DFT results

According to r²SCAN, BaYCuTe3 [Cmcm] has a formation energy of -1.48 eV per atom. At the r²SCAN level, cubic Sc6In2O [Fm-3m, cubic] shows a formation energy of -1.04 eV per atom. According to r²SCAN, tetragonal Nb2Ga5 [P4/mbm, tetragonal] has a formation energy of -0.31 eV per atom. According to r²SCAN, cubic LiCo2Ge [Fm-3m, cubic] has a formation energy of -0.07 eV per atom. According to r²SCAN, cubic Pd32N [Pm-3m, cubic] (NM calculation) has a formation energy of 0.05 eV per atom. According to r²SCAN+rVV10, Ge has a formation energy of 0.00 eV per atom. According to r²SCAN, rhombohedral TiS2 [R3m, rhombohedral] (NM calculation) has a formation energy of -1.48 eV per atom. Experiment gives TiS2 (P-3m1) a formation enthalpy of -407 kJ/mol, or -1.406 eV/atom (powder, thermochemical tables of Kubaschewski et al.). At the LDA level, monoclinic GaHf6N3 [P2_1/m, monoclinic] shows a formation energy of -1.39 eV per atom. At the r²SCAN level, orthorhombic LaYO3 [Ibca, orthorhombic] shows a formation energy of -3.75 eV per atom. According to r²SCAN, tetragonal Th2Ni2Hg [P4/mbm, tetragonal] has a formation energy of -0.46 eV per atom. According to r²SCAN, monoclinic Ca6Al2O [C2/m, monoclinic] has a formation energy of -0.81 eV per atom. At the HSE06 level, monoclinic Ca3SnSi2O9 [P2_1/c, monoclinic] shows a formation energy of -2.87 eV per atom. At the r²SCAN level, trigonal Zn16H [P3m1, trigonal] (NM calculation) shows a formation energy of 0.06 eV per atom. According to r²SCAN, Tm3Mg2Al [P-3m1] has a formation energy of -0.22 eV per atom. At the r²SCAN level, Mn2Ga3 [P4/m] shows a formation energy of -0.18 eV per atom. According to r²SCAN+U, triclinic Ca10AlTi8NbSi10O50 [P-1, triclinic] has a formation energy of -3.36 eV per atom. According to r²SCAN, orthorhombic CaSc2S4 [Pnma, orthorhombic] has a formation energy of -2.28 eV per atom. According to r²SCANh, NaSr3Zr4(AsO4)8 [P1] has a formation energy of -2.27 eV per atom. According to r²SCAN+D4, rhombohedral BiSb2Te4 [R-3m, rhombohedral] has a formation energy of -0.09 eV per atom. At the r²SCAN+rVV10 level, monoclinic Ag2PbHgSe2S2 [C2, monoclinic] shows a formation energy of -0.17 eV per atom. According to r²SCAN, Y3GaO6 [Cmc21] has a formation energy of -3.45 eV per atom. According to r²SCAN+rVV10, monoclinic KLi3Al4Se6 [C2/m, monoclinic] has a formation energy of -1.12 eV per atom. According to r²SCAN+rVV10, hexagonal Nd10Bi3Te3 [P-62m, hexagonal] has a formation energy of -1.12 eV per atom. According to r²SCAN, monoclinic Ti3Ga4 [P2/m, monoclinic] has a formation energy of -0.50 eV per atom. At the r²SCAN+rVV10 level, monoclinic Ni3Te4 [C2/m, monoclinic] shows a formation energy of -0.21 eV per atom. According to r²SCAN, orthorhombic Ba3Pd2Zn3 [Cmcm, orthorhombic] has a formation energy of -0.45 eV per atom. At the r²SCAN+rVV10 level, CsAgSe4 [P212121] shows a formation energy of -0.48 eV per atom. At the r²SCAN level, LiNbO3-type ZnGeO3 shows a formation energy of -1.69 eV per atom. At the r²SCANh level, monoclinic Pb16HfTi7O32 [Cm, monoclinic] (NM calculation) shows a formation energy of -2.07 eV per atom. At the r²SCAN level, orthorhombic La2Ir2Ga [Cmce, orthorhombic] shows a formation energy of -0.82 eV per atom. According to GGA-PBEsol, tetragonal Ta3W2 [I4/mmm, tetragonal] has a formation energy of -0.09 eV per atom. According to r²SCAN, tetragonal TbScGe [I4/mmm, tetragonal] has a formation energy of -0.85 eV per atom.